Simulation summary

Pb$_2$PtLaSi (space group #107) (+1.2% axial strain in the [110] direction) was studied in PET-OMAD-S (machine-learned potential), where its atomic volume equals 24.3 A^3/atom.
CuNiLa$_2$ (space group #38) ([100], [001] shear strain component = +6.75%) was studied in DFT (r2SCAN), where its average distance from each atom to its closest neighbor equals 2.781 Å, its minimum distance from Ni to its nearest neighbors equals 2.637 Å and its longest Ni bond length in the first coordination shell equals 3.422 Å.
Measurements on unstrained Nb2BaO6 (C2221) find a band gap of 3.77 eV (powder, diffuse reflectance). Within hybrid DFT (HSE06), Nb$_2$BaO$_6$ (space group #51) ((001) biaxial strain, ε = -1.2%) is found to have a calculated lowest direct bandgap of 3.881 eV.
Mo$_2$CAs (space group #25) was studied in MACE-MPA-0 (machine-learned potential) (remark: doubtful: it relaxed to a cell whose proportions differ from the given one's by over 8%), where its bulk modulus K equals 218 GPa.